Task: estimate the MS-PBEl result for a neutral Au-on-Ga antisite (site 1 of 3) in Ni4AuGa3 [P4/mmm] (32-atom cell).
Answer: DOS within ~0.4 eV of E_F 0.481 states/eV per atom

Task: estimate the HSE result for CoPdAs₆ [C2/m] (remark: doubtful).
Answer: DOS within ~0.4 eV of E_F 0.295 states/eV per atom

Task: estimate the r2SCAN+SOC result for a Sb-on-Sn substitution in Ti₂ZnSn [P4/mmm] (1/8 substitution).
Answer: DOS within ~0.4 eV of E_F 0.694 states/eV per atom

Q: What does r2SCAN+rVV10 give for CaCrO₃ [Pnma] (remark: not the ground state)?
A: The DOS within ~0.4 eV of E_F is 0.415 states/eV per atom, the spin polarization near E_F is 100 % and the largest local spin magnetic moment μ_spin is 1.812 μB.
When it is measured, the ordered moment is 1.38 μB (orthorhombic GdFeO3-type perovskite, powder, for Cr, 1.8 K, zero-field muon spin rotation).

Task: estimate the HSE12 result for a neutral interstitial C atom in Cu₆BiO₈ [Fm3̄m] (calculated in a cell of 30 atoms).
Answer: DOS within ~0.4 eV of E_F 0.285 states/eV per atom

Task: estimate the HSE result for a neutral vacancy on the Zr sublattice in Zr₂RuGe₂ [P4/mbm] (calculated in a cell of 30 atoms).
Answer: DOS within ~0.4 eV of E_F 0.390 states/eV per atom

Q: What does vdW-DF-C09 give for a Cd-on-In substitution (next to 4 In and 2 Se) in indium(I) selenide [C2/m] (1/16 substitution)?
A: The DOS within ~0.4 eV of E_F is 0.218 states/eV per atom.

Task: estimate the r²SCAN result for an Ag-on-Ni substitution (site 4 of 4) in RuCo₇Ni₄ [P3m1] (8.33% Ag doping).
Answer: DOS within ~0.4 eV of E_F 0.877 states/eV per atom, spin polarization near E_F -55.77 %, total magnetic moment per cell 46.27 μB and largest local spin magnetic moment μ_spin 2.065 μB

Q: What does GGA-PBEsol give for Ir substituting for Ti in Ti3Pt [Pm-3n] (1 in 24)?
A: The DOS within ~0.4 eV of E_F is 1.069 states/eV per atom.

Q: What does vdW-DF2 give for a Rh-on-Co substitution in Ru₂Ir₉Co [P4/mmm] (1/4 substitution)?
A: The DOS within ~0.4 eV of E_F is 0.960 states/eV per atom and the spin polarization near E_F is -0.29 %.

Q: What does GGA-PBEsol give for In₅N₂PAs₂ [Cm]?
A: The DOS within ~0.4 eV of E_F is 0.052 states/eV per atom.

Task: estimate the WC result for CoAg [P3̄m1].
Answer: DOS within ~0.4 eV of E_F 0.705 states/eV per atom, spin polarization near E_F -55.41 % and largest local spin magnetic moment μ_spin 1.775 μB

Task: estimate the v2-sregTM result for Ba₂NiSbO₆ [Fm3̄m].
Answer: DOS within ~0.4 eV of E_F 0.206 states/eV per atom

Q: What does GGA-PBEsol give for Ti₂ZnAl₃ [P6₃/mmc]?
A: The DOS within ~0.4 eV of E_F is 0.674 states/eV per atom.

Q: What does GGA-PBEsol give for CdAg₅Al₁₀ [Cm] (widely separated impurity pair)?
A: The DOS within ~0.4 eV of E_F is 0.337 states/eV per atom.

Task: estimate the r2SCAN+SOC result for Zr₂AuAl₂ [C2/m].
Answer: DOS within ~0.4 eV of E_F 0.566 states/eV per atom

Task: estimate the HSE result for neutral antisite Pd on the Pt sublattice (site 1 of 4) in Pt₉Pd₂Au [P4/mmm] (calculated in a cell of 24 atoms).
Answer: DOS within ~0.4 eV of E_F 1.051 states/eV per atom

Q: What does WC give for ZrPd₅Ga [P4/mmm]?
A: The DOS within ~0.4 eV of E_F is 0.211 states/eV per atom.

Task: estimate the r²SCAN result for a neutral As interstitial in La₂Ir₄InAs₃ [P4̄m2] (calculated in a cell of 30 atoms).
Answer: DOS within ~0.4 eV of E_F 0.502 states/eV per atom

Task: estimate the optPBE-vdW result for Zn substituting for Pd (site 2 of 2) in MgPd3Au12 [P4/mmm] (1 in 6).
Answer: DOS within ~0.4 eV of E_F 0.333 states/eV per atom

Task: estimate the LDA result for an Ag-on-Bi substitution in Zr₆BiSb [Pm3̄] (1/4 substitution).
Answer: DOS within ~0.4 eV of E_F 1.305 states/eV per atom

Task: estimate the GGA-PBEsol result for omega-tungsten diboride.
Answer: DOS within ~0.4 eV of E_F 0.262 states/eV per atom

Q: What does BLYP give for VW₃ [Immm] (remark: doubtful: the average over energy may be far from the value at the Fermi level itself, and can even change the other way)?
A: The DOS within ~0.4 eV of E_F is 0.475 states/eV per atom.

Task: estimate the GGA-PBEsol result for Zr₂AgS₄ [I4₁/amd].
Answer: DOS within ~0.4 eV of E_F 0.389 states/eV per atom

Task: estimate the LDA result for a neutral Cs vacancy in Cs2NaNbOF5 [I4mm] (30-atom cell) (remark: doubtful: the average over energy may be far from the value at the Fermi level itself, and can even change the other way).
Answer: DOS within ~0.4 eV of E_F 0.296 states/eV per atom

Q: What does HISS give for Hf₇NbRh₂Zn₂ [P4mm] (middle impurity pair)?
A: The DOS within ~0.4 eV of E_F is 0.451 states/eV per atom.

Q: What does vdW-DF2 give for a neutral vacancy on the Ti sublattice (15-fold site) in Ti₃InO [Cmcm] (calculated in a cell of 30 atoms)?
A: The DOS within ~0.4 eV of E_F is 0.715 states/eV per atom.

Q: What does GGA-PBEsol give for AgAl [Pmmn]?
A: The DOS within ~0.4 eV of E_F is 0.245 states/eV per atom.

Task: estimate the HSE result for Cd2TaPd9 [P4/mmm].
Answer: DOS within ~0.4 eV of E_F 0.410 states/eV per atom

Task: estimate the TASK result for Au substituting for Pt in LaIr3Pt2 [P6/mmm] (1 in 12).
Answer: DOS within ~0.4 eV of E_F 0.700 states/eV per atom

Task: estimate the GGA-PBEsol result for Co3Ni4 [I4/mmm].
Answer: DOS within ~0.4 eV of E_F 1.166 states/eV per atom, spin polarization near E_F -62.13 %, Hill shear modulus 117.2 GPa, Hill-averaged Young's modulus 301.9 GPa, elastic stiffness constant C11 436.7 GPa and elastic stiffness constant C12 86.50 GPa

Q: What does AM05 give for a neutral vacancy on the Sr sublattice (17-fold site) in Sr₃Mg₉Zn₂ [Immm] (calculated in a cell of 42 atoms)?
A: The DOS within ~0.4 eV of E_F is 0.568 states/eV per atom.